Computed values

Y₆AsSe₅ (C2/m), N dopant on a Se site (N_Se) (site 2 of 3), 1 in every 15 substituted by PET-MAD-S 1.6 (machine-learned potential) => energy of substitution 0.84 eV
Ir₃Sn₄ (R3̄m), (101̄1) slab, 3.6 Å thick by rev-vdW-DF2 => calculated band-gap energy 0.00 eV
Ta2NiAl3 (R-3m) by r2SCAN => atomic volume 14.6 Å³/atom
NbMoN (P4/nmm), (100) slab, 6.1 Å thick by TM => electronic density of states near the Fermi level (within about 0.2 eV) 0.652 states/eV per atom
Bi10Se3 (R-3m), Cl substituting for Se (3-fold site), 1 in 12 by PET-MAD-S 1.6+D3(BJ) (machine-learned potential) => energy of substitution -0.11 eV
Ni4In3Bi3 (Pm), Mn substituting for Ni (site 3 of 4), 12.5% Mn by PBEsol => electronic density of states near the Fermi level (within about 0.4 eV) 0.623 states/eV per atom, spin polarization ratio near the Fermi energy -8.24 %, net spin magnetisation per cell 3.512 Bohr magnetons, maximum spin magnetic moment on a single atom 3.454 Bohr magnetons
V₇Zn (R3̄m), Al dopant on a Zn site (Al_Zn), 1 in every 4 substituted by r2SCAN => electronic density of states near the Fermi level (within about 0.4 eV) 1.163 states/eV per atom
TiPdIn (P6₃/mmc), (101̄0) slab, 4.0 Å thick by PBEsol => E_vac − EF 4.59 eV
ordered Sn₀.₁₈₇₅Ge₀.₀₆₂₅Si₀.₇₅ (Cm), neutral Sn-on-Si antisite defect (Sn_Si) (site 11 of 12), 32-atom supercell, elemental reference states by r2SCAN => formation energy E_f 0.10 eV
shandite Co3Sn2Se2 (R-3m), neutral Co-on-Se antisite, 28-atom cell by HSE06 (remark: doubtful) => net spin magnetisation per cell 17 Bohr magnetons
SnZn₂HgS₄ (P4̄2m) by HISS+SOC (remark: doubtful: the cell and its end members may not have kept one structure) => mixing enthalpy with respect to P4̄3m SnHg₃S₄ and P4̄3m SnZn₃S₄ -6.231 meV per atom
CsRb3F8 (Immm) by PET-MAD-S 1.6 (machine-learned potential) => maximum zone-centre vibrational frequency of the computational cell 443.1 cm-1, mixing enthalpy with respect to I4/mmm CsF₂ and I4/mmm RbF₂ 4.307 meV per atom
Au₂Sb (P6₃/mmc), Ga dopant on a Sb site (Ga_Sb), 1 in every 8 substituted by r2SCAN+D3(BJ) => electronic density of states near the Fermi level (within about 0.4 eV) 0.347 states/eV per atom
Ca₅P₃H (P6₃/mcm), neutral Ca self-interstitial (Caᵢ), 36-atom simulation cell by BLYP => maximum spin magnetic moment on a single atom 0.000 Bohr magnetons
NbSe2Br2 (C2/m) by r2SCAN+D3(BJ)-ATM => atomic volume 26.0 Å³/atom; vs observed: volume 25.58 Å³/atom (293 K, diffraction)
NiB₄ (R3̄m), (112̄0) slab, 7.2 Å thick by HSE12s (remark: doubtful: it includes the strain energy of another functional's geometry) => surface energy per unit area 2.60 J/m2